When InNa3Se2 [#47] is calculated with HSEsol, the calculated bandgap energy is 0.0 eV.
When ordered Sn0.5Si0.5O2 [#14] (at 7.5 GPa) is calculated with revTPSS, the calculated bandgap energy is 2.6 eV.
When pyrite-type PdSe2 (-1.5% biaxial strain in the (110) plane) is calculated with PBEsol, the DOS within ~0.4 eV of EF is 0.575 states/eV per atom, the elastic strain energy is 3.363 meV/atom and the mean in-plane normal stress in the tension-positive convention is -1.817 GPa.
We ran PET-OMat-S (machine-learned potential) on In4ScAlN6 [P3m1] (at 20 GPa) and found that its mean atomic volume is 13 A^3/atom.
We ran WC on Li2O [Fm-3m] (+2.4% biaxial strain in the (110) plane) and found that its lowest ω_opt(Γ) (< 0 if imaginary) is 383.1 cm^-1.
When stishovite (SiO2) is calculated with PW91, the mean atomic volume is 8 A^3/atom. Measurements on it find a volume of 7.77 Å³/atom (diffraction).
When ZrO2 [#62] is calculated with r2SCAN, the calculated bandgap energy is 4.9 eV. In experiments on ZrO2 (phase not stated), the band gap is 5.8 eV.
When YTaO4 [#14] is calculated with PBEsol, the CBM effective mass is 0.64 mₑ.
When Ba2SrO3 [#164] (at 2 GPa) is calculated with TPSS, the calculated bandgap energy is 2.5 eV.
We ran PBEsol on Pb5C3Ge2 [#156] and found that its DOS within ~0.2 eV of EF is 0.246 states/eV per atom.
When CdMnTe2 [P-3m1] (-3% uniaxial strain along [0001]) is calculated with LDA, the mean atomic volume is 24 A^3/atom.
We ran PBE+U on Mg3Eu4Ga2Sn3 [#194] and found that its total magnetic moment per atom is 2.5 Bohr magnetons per atom.
When ordered Ta0.2Nb0.8 [#69] (on the lattice of TaMo4) is calculated with vdW-DF-cx, the DOS within ~0.2 eV of EF is 1.345 states/eV per atom.
We ran optB88-vdW on MgMn6Sn6 [#191] (remark: doubtful: the average over energy may be far from the value at the Fermi level itself, and can even change the other way) and found that its DOS within ~0.4 eV of EF is 0.623 states/eV per atom and its electron spin polarization in an energy window around EF is -29.10 %.
We ran PBE on Cu2TlInSe4 [#82] (-2.4% uniaxial strain along [001]) and found that its elastic strain energy is 1.556 meV/atom and its uniaxial stress (+ tensile, − compressive) is -0.746 GPa.
We ran MACE-MPA-0 (machine-learned potential) on RuGa2 [#70] and found that its B0 is 162 GPa.
When NiAl4 [#12] (at 10 GPa) is calculated with LDA, the a is 8.823 Å, the b-axis lattice constant is 2.699 Å, the cell length c is 6.441 Å, the calculated density is 4.232 g/cc, the avg. NN distance rNN is 2.486 Å and the minimum distance from Ni to its nearest neighbors is 2.465 Å.
We ran r2SCAN on MnCo2NiB4 [#6] and found that its total magnetic moment per atom is 0.1 Bohr magnetons per atom.
We ran rev-vdW-DF2 on Ge4S2SeTe [#6] (-1% biaxial strain in the (001) plane) and found that its harmonic mean of the directional hole effective masses is 0.538 mₑ, its elastic strain energy is 1.365 meV/atom and its mean in-plane normal stress in the tension-positive convention is -0.922 GPa.
We ran PET-OMat-S (machine-learned potential) on Hf2Ag [#63] and found that its B0 is 104 GPa.
We ran PBE on paratellurite (TeO2) (+0.8% biaxial strain in the (001) plane) and found that its static dielectric constant ε0 is 25. In the lab, unstrained TeO2 (P41212) shows a static permittivity of 23.44 (single crystal).
When ordered Zr0.5Hf0.5O2 [#11] (on the lattice of ZrTiO4) is calculated with PBEsol (remark: doubtful), the harmonic mean of the directional hole effective masses is 1.201 mₑ.
We ran PBEsol on LaSrAlTiO6 [#216] and found that its static dielectric constant ε0 is 55. As measured, LaSrAlTiO6 (phase not stated) has a static permittivity of 35 (ceramic, microwave).
We ran PBEsol on ordered CuTe0.5Se0.5 [#187] and found that its E_f is 0.0 eV/atom.